Calculated properties

At the DFT (LDA) level, tetragonal lead titanate [P4mm] shows a cell volume per atom of 12.0 A^3/atom. When it is measured, the volume is 12.63 Å³/atom (diffraction).
According to EAM (force field), NiCo2Fe3 [Cmmm] (-1% strain applied along the [010] axis) (remark: doubtful: it relaxed to a cell whose proportions differ from the given one's by over 8%) has a cell volume per atom of 11.4 A^3/atom.
According to revPBE+D3(BJ), cubic zinc telluride has a cell volume per atom of 27.9 A^3/atom. As measured, ZnTe (F-43m) has a volume of 28.22 Å³/atom (diffraction).
At the DFT-PBEsol level, Ge7S3Se4 [R3m] (R3m-type order, 29% pairs of dissimilar atoms) shows a cell volume per atom of 20.8 A^3/atom.
At the PET-OMat-S (machine-learned potential) level, CaCo4O8 [R-3m] shows a cell volume per atom of 11.7 A^3/atom.
According to DFT-PBE, ordered GaP0.25As0.5Sb0.25 [Amm2] has a cell volume per atom of 24.5 A^3/atom.
According to PET-OMAD-S (machine-learned potential), Ti2MoAl5 [Pmm2] has a cell volume per atom of 15.3 A^3/atom.
At the DFT-PBEsol level, AgFeF4 [Cmmm] (-1% uniaxial strain along [100]) shows a cell volume per atom of 14.0 A^3/atom.
According to DFT-PBE, Ga2Cu3Ag3 [P-6m2] has a cell volume per atom of 15.2 A^3/atom.
According to PET-OMAD-S (machine-learned potential), Sn3N4 [I-43d] has a cell volume per atom of 14.7 A^3/atom.
According to DFT-PBE, InTe (indium monotelluride) [Fm-3m] (-2% strain applied along the [001] axis) has a cell volume per atom of 30.7 A^3/atom. In the lab, unstrained InTe (Fm-3m) shows a volume of 29.22 Å³/atom (diffraction).
According to r²SCAN+rVV10, HfSeTe [P3m1] (at 2 gigapascals) has a cell volume per atom of 26.5 A^3/atom.
According to MACE-MPA-0 (machine-learned potential), AgSbTe2 [P4/mmm] has a cell volume per atom of 28.9 A^3/atom. When AgSbTe2 (P4/mmm) is measured, the volume is 27.91 Å³/atom (293 K, diffraction).
At the DFT-r2SCAN level, trigonal Te [P3121] shows a cell volume per atom of 36.1 A^3/atom. As measured, it has a volume of 33.77 Å³/atom (diffraction).
According to DFT (LDA), ordered HfS0.25Se1.75 [P3m1] (-1% equibiaxial strain in (0001)) has a cell volume per atom of 22.5 A^3/atom.
According to SevenNet-0 (machine-learned potential), H2TaNbO6 [R3] has a cell volume per atom of 9.2 A^3/atom.